DFT results

HfTa5W6 (C2/m, monoclinic), neutral Ta-site vacancy (site 1 of 3), 24-atom cell, from the pure elements by DFT (PBEsol) => formation energy E_f 5.14 eV
CoFe (P4mm), Mn substituting for Co (site 3 of 4), 1 in 16 by DFT (PBEsol) => near-Fermi-level density of states (DOS, window half-width ≈ 0.4 eV) 0.866 states/eV per atom, spin polarization near the Fermi level -38.70 %, total spin magnetic moment of the cell 70.24 μB, largest single-site spin moment (m_max) 2.703 μB
BePb3S4 (P-43m) by r2SCAN meta-GGA => ΔE_f -0.50 eV/atom
Cu2CdSiS2Se2 (C2), Hg substituting for Cd, 1 in 4 by r2SCAN meta-GGA => substitution energy 1.06 eV
Mg6LaCu2 (P4/mmm, tetragonal), Au-on-Mg substitution (site 2 of 3), 1 in 24 by HSE06 hybrid DFT => substitution energy -1.14 eV
SrLaIr4Ge4 (P4/mmm, tetragonal), Si-on-Ge substitution (site 1 of 2), 1 in 16 by DFT (PBEsol) => near-Fermi-level density of states (DOS, window half-width ≈ 0.4 eV) 0.377 states/eV per atom
Cs2TaOCl5 (I4mm, tetragonal), neutral Cu at an interstitial site, 36-atom cell by DFT (PBEsol) => theoretical maximum gap around the Fermi energy 2.317 eV, theoretical ε(lowest unoccupied) − ε(highest occupied) 0.000 eV
Sr2Zn3O5, film with its surfaces parallel to the (010) planes, about 8 Å thick (on the ordered crystal's own axes), with Cd for the outermost Zn by DFT (PBEsol) => valence band maximum below the vacuum level 4.34 eV
Sc5Bi4Se, film with its surfaces parallel to the (001) planes, about 15 Å thick (on the ordered crystal's own axes), with As for the outermost Bi by DFT-LDA => near-Fermi-level density of states (DOS, window half-width ≈ 0.2 eV) 0.326 states/eV per atom
AuBi (10-10) surface (P6_3/mmc, hexagonal), 11.9 Å film by r2SCAN meta-GGA => γ_surf 0.43 J/m²
Zr3NbN3 (010) surface (Cmcm, orthorhombic), 9.0 Å film by DFT (PBEsol) => near-Fermi-level density of states (DOS, window half-width ≈ 0.2 eV) 0.567 states/eV per atom
AuGa (P63/mmc), (10-10) surface, 10.0 Å film by r²SCAN+SOC => near-Fermi-level density of states (DOS, window half-width ≈ 0.2 eV) 0.414 states/eV per atom
Sc3IrO (Cmcm, orthorhombic), Se-on-O substitution, 1 in 6 by r2SCAN meta-GGA => near-Fermi-level density of states (DOS, window half-width ≈ 0.4 eV) 0.660 states/eV per atom
Mn2Cr3FeO8 (R-3m, rhombohedral), neutral Cr-site vacancy, 28-atom cell by r²SCAN+rVV10 => total spin magnetic moment of the cell 2 μB, largest single-site spin moment (m_max) 4.063 μB
AgPtAu2Al4 (P2_1, monoclinic) by PET-OMat-S (machine-learned potential) (remark: doubtful: the cell and its end members may not have kept one structure) => mixing enthalpy with respect to P-1 AgAuAl2 and P-1 PtAuAl2 -5.544 meV per atom
UCuSb2 (100) surface (P4/nmm, tetragonal), 6.4 Å film by r2SCAN meta-GGA => near-Fermi-level density of states (DOS, window half-width ≈ 0.2 eV) 0.675 states/eV per atom, spin polarization near the Fermi level 55.54 %, largest single-site spin moment (m_max) 2.611 μB
AsTe2 (P21) by rVV10 => near-Fermi-level density of states (DOS, window half-width ≈ 0.4 eV) 0.375 states/eV per atom
HfTaV2Ge2 (P4mm), Sc substituting for Hf, 1 in 4 by DFT-LDA (remark: doubtful: it includes the strain energy of another functional's geometry) => substitution energy -0.11 eV
YCu4AlGa (I-4m2, tetragonal) by MS2 => near-Fermi-level density of states (DOS, window half-width ≈ 0.4 eV) 0.341 states/eV per atom
TaSe2 (tantalum(IV) selenide) (R-3m, rhombohedral), two-dimensional crystal, 1 layer by HSE06+D3(BJ) => work function Φ 4.71 eV [measured: TaSe2 (P63/mmc): work function = 5.5 eV (film, 4 layers, in-situ ultraviolet photoemission)]
Ag2Cu3In (010) surface (Cm, monoclinic), 6.1 Å film by DFT (PBEsol) => γ_surf 1.14 J/m²
YPt2Si (100) surface (Pnma, orthorhombic), 3.6 Å film by BLYP (remark: doubtful) => near-Fermi-level density of states (DOS, window half-width ≈ 0.2 eV) 0.591 states/eV per atom
Ca2Pd3Si (R-3m, rhombohedral), Ga-on-Si substitution, 1 in 4 by r²SCAN+rVV10 => substitution energy 0.06 eV
K2HSBr (010) surface (P2_1/m, monoclinic), 9.6 Å film by r2SCAN meta-GGA => valence band maximum below the vacuum level 5.04 eV
Ca2AlTaO6 (P2_1/c, monoclinic), F-on-O substitution (site 1 of 3), 1 in 24 by DFT (PBEsol) (remark: doubtful: the moment doesn't fit the electron count, so bands are partly filled on this k-mesh) => total spin magnetic moment of the cell 0.834 μB, largest single-site spin moment (m_max) 0.143 μB
Mo3Ir (Pm-3n, cubic), Hf-on-Ir substitution, 1 in 8 by SevenNet-0 (machine-learned potential) => substitution energy 0.36 eV
TiP2O6F2 (P-3m1, trigonal), two-dimensional crystal, 3 layers by DFT-LDA => harmonic mean of the directional hole effective masses 1.241 m₀
B2CS (110) surface (I-42d, tetragonal), 10.2 Å film by MVS => valence band maximum below the vacuum level 5.46 eV
CaCr2B6 (Immm, orthorhombic) by r2SCAN meta-GGA => near-Fermi-level density of states (DOS, window half-width ≈ 0.4 eV) 0.415 states/eV per atom
TaRu5 (C2/c, monoclinic), neutral Ta-site vacancy, 36-atom cell, Ru-rich by PET-MAD-S 1.6 (machine-learned potential) => formation energy E_f 2.94 eV
Sn7Si9 (Cm, monoclinic), Al-on-Si substitution (site 3 of 9), 1 in 27 by r2SCAN meta-GGA => theoretical ε(lowest unoccupied) − ε(highest occupied) 0.000 eV
W4MoS10 (R3m, rhombohedral), P-on-S substitution (site 5 of 10), 1 in 30 by r²SCAN+D3(BJ) (remark: doubtful) => theoretical maximum gap around the Fermi energy 0.494 eV